Simulation summary

crystal; space group; system; theory; atomic volume [Å³ per atom]; experiment
TaMoSi₃C₅; R3m, No. 160; -; PET-OMat-S (machine-learned potential); 11.7; -
InGaN₂; R3m, No. 160; P = 4 GPa; DFT-r2SCAN; 13.2; -
HfAs; R3m, No. 160; -; DFT-PBEsol; 19.3; -
AlScGa; P6₃/mmc, No. 194; -; N12; 17.7; -
LaAg2Si2; Fmmm; -; DFT-r2SCAN; 19.8; LaAg2Si2 (I4/mmm): volume = 19.63 Å³/atom (diffraction)
NbIrPb; F-43m; -; DFT-PBEsol; 20.4; -
TiSi₃C₄; R3m, No. 160; P = 4 GPa; GFN1-xTB (tight binding); 11.1; -
PdCo8; I4/mmm; -; SevenNet-0 (machine-learned potential); 11.3; -
TiTa2Ir; P42/mmc; -; DFT-r2SCAN; 16.5; -
NiPt₂Au₉; C2/m, No. 12; -; HSE12; 16.6; -
Fr₂BaCl₄; I4/mmm, No. 139; -; PET-MAD-S 1.6 (machine-learned potential); 45.5; -
TiCuAl₂; P4mm, No. 99; -; DFT-PBEsol; 14.6; -
NbVPt2; P4/mmm; -; DFT-HSE06; 14.9; -
CdTlAs3O6; R3; -; DFT (LDA); 18.4; -
MoPt2Au; P4/mmm; -; EAM (force field); 15.8; -
Tl₂H₂I₃Br; Fmm2, No. 42; biaxial ε∥ = +0.5%, (001) plane; HISS; 33.5; -
SO₂; P2₁2₁2₁, No. 19; -; r²SCAN+D4; 17.3; SO2 (Aea2): volume = 18.45 Å³/atom (143 K, diffraction)
Cu₃Ti; Fm3̄m, No. 225; -; revTPSS; 12.5; -
Mg₆Rh₂Pd; P3̄m1, No. 164; -; r²SCAN+SOC; 16.7; -
MnAl5; P-62m; +1% biaxial strain in the (0001) plane; SCAN; 14.2; -
TiMoRh₃Co₃; P4̄m2, No. 115; -; DFT-PBEsol; 12.5; -
Cd₃N₂; C2/m, No. 12; -; DFT-PBEsol; 14.8; -
NaHgSbS₄; I4̄, No. 82; -; DFT-r2SCAN; 29.5; -
GaAl₂N₃; Imm2, No. 44; -; PET-OMAD-S (machine-learned potential); 10.8; -